Computed values

In experiments on Hg0.25Cd0.75Te (alloy, F-43m), the optical gap is 1.15 eV (film, electrodeposited as x = 0.72, annealed at 300 C with Hg loss, optical absorption). Within HSE06, ordered Hg0.25Cd0.75Te [Pmm2] is found to have a calculated bandgap energy of 1.07 eV.
TiMoCu [P4/nmm] (ε_biax = +1.5% in the (100) plane, all other strains zero) was studied in LDA, where its calculated bandgap energy equals 0.00 eV.
Sc3BiSeTe5 [Cm] was studied in M05-2X, where its calculated bandgap energy equals 3.46 eV.
Within HSE06, BiInO3 [Pmc21] (at the lattice parameters of BiGaO3) is found to have a calculated bandgap energy of 3.41 eV.
Mg2CdO3 [P-3m1] (-0.8% biaxial strain in the (10-10) plane) was studied in LDA, where its calculated bandgap energy equals 2.24 eV.
Within mBEEF, MgRhZn [Imma] is found to have a calculated bandgap energy of 0.00 eV.
Within r2SCAN, SrIn2Se4 [I422] (on the lattice of CaIn2Se4) is found to have a calculated bandgap energy of 2.15 eV.
Within optB86b-vdW, In5NAs4 [Imm2] is found to have a calculated bandgap energy of 0.00 eV.
Measurements on unstrained CdO (Fm-3m) find a band gap of 0.84 eV (100 K, thermoreflectance). rock-salt CdO (-1.6% biaxial strain parallel to (001)) was studied in LAK, where its calculated bandgap energy equals 0.18 eV.
ScPd2Ag [P4/mmm] was studied in PBEsol, where its calculated bandgap energy equals 0.00 eV.
D022 TaPt3 [I4/mmm] (on the lattice of VPt3) was studied in PBEsol, where its calculated bandgap energy equals 0.00 eV.
Experiment gives Lu2O2S (P-3m1) an optical gap of 4.48 eV (at an unstated temperature, by diffuse reflectance, on a powder). Within HSE06, Lu2O2S [P-3m1] is found to have a calculated bandgap energy of 4.18 eV.
ReNb2S2Se4 [P3m1] was studied in rVV10, where its calculated bandgap energy equals 0.00 eV.
Within SCAN+rVV10, RbY2TlSe4 [P-6m2] is found to have a calculated bandgap energy of 2.00 eV.
Within PBEsol, Cd2GeTe4 [I-4] (at the lattice parameters of Hg2GeTe4) is found to have a calculated bandgap energy of 0.45 eV.
When MoTe2 (P63/mmc) is measured, the band gap is 1.0 eV (2H, indirect, bulk). 2H-MoTe2 [P63/mmc] was studied in rVV10, where its calculated bandgap energy equals 0.68 eV.
MgSn2 [R32] (at the lattice parameters of MgIn2) was studied in HSE06, where its calculated bandgap energy equals 0.00 eV.
Within rMS-RPBEl, Sr2Ir3Ge [R-3m] is found to have a calculated bandgap energy of 0.00 eV.
Within PBEsol, CaY2InO [P4/mmm] is found to have a calculated bandgap energy of 0.00 eV.
Na3LuBr6 [R3] (at the lattice parameters of Na3LuCl6) was studied in MVS, where its calculated bandgap energy equals 5.61 eV.
Within GW (G0W0@HSE06), tetragonal PbTiO3 [P4mm] (+1% biaxial strain parallel to (110)) is found to have a calculated bandgap energy of 3.87 eV.
Within HSE06+D3(BJ), BiSb3Te4Br4 [Cm] is found to have a calculated bandgap energy of 1.19 eV.
Within HSE06, CaO3 [Aea2] is found to have a calculated bandgap energy of 4.69 eV.
Within HSE06, FeSeS [Pmn21] ([010]–[001] shear strain: +0.75%) is found to have a calculated bandgap energy of 1.82 eV.